Computed values

As measured, EuCo2Si2 (I4/mmm) has a = 3.922, c = 9.836 Å (300 K, synchrotron powder diffraction). According to PBE, EuCo2Si2 in I4/mmm has a unit-cell parameter a of 3.915 angstrom, a lattice parameter c of 10.04 angstrom, a density of 7.039 g/cm3, a mean distance to the closest neighbouring atom of 2.439 angstrom, a shortest center-to-vertex distance in the Si coordination polyhedron of 2.280 angstrom and a longest Si–neighbour distance in the first coordination sphere of 2.280 angstrom.
According to PBE, a sheet of TaWSe4 has a unit-cell parameter a of 3.405 angstrom, a b-axis length of 5.903 angstrom, a mean distance to the closest neighbouring atom of 2.568 angstrom and a distance between the outermost atomic planes of 3.393 angstrom.